TiVGeSi3 (space group C2) by WC -> N(E) within ~0.2 eV of E<sub>F</sub> 0.345 states/eV per atom
β-Si<sub>3</sub>N<sub>4</sub>, C<sub>N</sub> (site 1 of 2), substitution level 1/16 by SCAN (remark: doubtful: it includes the strain energy of another functional's geometry) -> substitution energy 3.59 eV
silver subfluoride (Ag<sub>2</sub>F) (space group P-3m1), V<sub>F</sub> (q = 0), 27-atom cell, F-rich growth conditions by r2SCAN -> defect formation enthalpy ΔH<sub>f</sub> 3.28 eV
RuCo<sub>2</sub> (space group P-3m1) by PBEsol (remark: not the ground state) -> N(E) within ~0.4 eV of E<sub>F</sub> 1.436 states/eV per atom, spin polarization near the Fermi level -20.27 %, maximum site-projected spin moment 1.334 μ_B
α-GeSe (space group Pnma) by HSE06@PBE -> calculated bandgap energy 1.20 eV [lab value: band gap 1.2 eV (optical)]
PdNiGeSi (space group Pmn2<sub>1</sub>), (100) facet, 8.4 Å thick by PBE -> average nearest-neighbour interatomic distance 2.352 Å, slab thickness between the outermost nuclei 6.827 Å, shortest interatomic contact 2.221 Å
dhcp Al, (0001) facet, 11.8 Å thick by PET-OMat-S (machine-learned potential) -> surface energy per unit area 0.73 J m⁻² [lab value: Al (Fm-3m): mean surface energy 1.14 J/m² (at 23-32% of melting temperature, possibly oxidized surface, void annealing)]
Ga<sub>2</sub>PAs (space group P3m1), (11-20) facet, 3.9 Å thick by revPBE -> E<sub>vac</sub> − E<sub>CBM</sub> 3.61 eV
Ga<sub>2</sub>AlAs<sub>3</sub> (space group Cm), Ga<sub>As</sub> (q = 0) (next to 1 Al and 3 Ga), relative to the pure elements, supercell of 30 atoms by PET-OMAD-S (machine-learned potential) -> defect formation enthalpy ΔH<sub>f</sub> 2.22 eV
WRuO<sub>4</sub> (space group Cmmm), (100) facet, 6.8 Å thick by PBE -> electron work function 5.57 eV
Ga<sub>6</sub>Te<sub>5</sub>Se, two-dimensional (2D) nanosheet by PBE -> average nearest-neighbour interatomic distance 2.570 Å, vertical distance between the top and bottom atoms 5.089 Å, a-axis lattice constant 7.063 Å, Se–neighbour distance averaged over the 3 closest atoms 2.524 Å, Te–neighbour distance averaged over the 3 closest atoms 2.700 Å
NaLaCd<sub>4</sub>P<sub>4</sub> (space group P2/m), (100) facet, 14.0 Å thick by LDA (remark: doubtful: it includes the strain energy of another functional's geometry) -> surface energy per unit area 0.64 J m⁻²
Zn<sub>3</sub>CdS<sub>4</sub> (space group P-43m) by PBEsol -> E<sub>f</sub> -0.77 eV/atom
Hg<sub>2</sub>SeTe (space group R3m), (11-20) facet, 4.5 Å thick by PET-MAD-S 1.6 (machine-learned potential) -> surface energy per unit area 0.15 J m⁻²
B1 KF by PBEsol -> average volume per atom 18.7 Å^3/atom [lab value: volume 19.11 Å³/atom (diffraction)]
Ta<sub>3</sub>Nb<sub>3</sub>C<sub>5</sub>N (space group Pm) by MACE-MPA-0 (machine-learned potential) -> G<sub>H</sub> 77.58 GPa, VRH Young's modulus 211.5 GPa, max. Γ phonon freq. (computed cell) 738.9 1/cm, Poisson's ratio (Voigt–Reuss–Hill average) 0.363, longitudinal wave velocity of the polycrystalline aggregate 5.929 km/s, isotropic aggregate V<sub>S</sub> 2.746 km/s
HfSSe (space group C2/m) by HSE06@PBE -> calculated bandgap energy 1.40 eV
Ti3Al (space group P63/mmc), Mg substituting for Ti, under -2.25% of biaxial strain in the (0001) plane, 1 in 18 by PBEsol -> substitution energy 1.04 eV
YInN<sub>2</sub> (space group P4/mmm), (110) facet, 7.1 Å thick by PBE -> N(E) within ~0.2 eV of E<sub>F</sub> 0.072 states/eV per atom
Cs4ZnHgCl8 (space group Pm) by HSE06@PBE -> calculated bandgap energy 4.52 eV
SnGeC2, sheet by HSE06 -> calculated bandgap energy 2.58 eV
CdSn3O4 (space group Amm2) by LDA -> E<sub>f</sub> -1.25 eV/atom
CoNi (space group Fd-3m), (001) facet, 6.9 Å thick by PBEsol -> electron work function 4.87 eV
B2 LiMg (space group Pm-3m) by PBEsol -> compression modulus 27 GPa
AuCuSb<sub>2</sub> (space group P-3m1), Pt<sub>Cu</sub>, substitution level 1/9 by PBE (remark: doubtful: it includes the strain energy of another functional's geometry) -> substitution energy -0.91 eV
CoNiSi<sub>2</sub> (space group Pmn2<sub>1</sub>), (100) facet, 6.3 Å thick by PBE -> electron work function 4.72 eV
Mg<sub>2</sub>CaCl<sub>6</sub> (space group C2/m), two-dimensional (2D) nanosheet, 2 layers thick by HSE06 -> calculated bandgap energy 6.90 eV
Hf<sub>3</sub>S<sub>4</sub>Se<sub>2</sub> (space group Cm), two-dimensional (2D) nanosheet, 1L by PBE0@PBE -> E<sub>vac</sub> − E<sub>CBM</sub> 4.40 eV
SiGe<sub>2</sub>C<sub>5</sub> (space group I-42m) by PBEsol -> average volume per atom 9.7 Å^3/atom
MgCd<sub>2</sub>ZnS<sub>4</sub> (space group I-4) by PET-OMat-S (machine-learned potential) -> compression modulus 57 GPa
MnS (space group R-3m) by PBEsol -> maximum site-projected spin moment 4.038 μ_B [lab value: MnS (α, Fm-3m): ordered moment 5 μB (for Mn, 4.2 K)]
GaAl<sub>2</sub>N<sub>3</sub> (space group Cmc2<sub>1</sub>) by LDA (remark: doubtful: it includes the strain energy of another functional's geometry) -> E<sub>f</sub> -1.43 eV/atom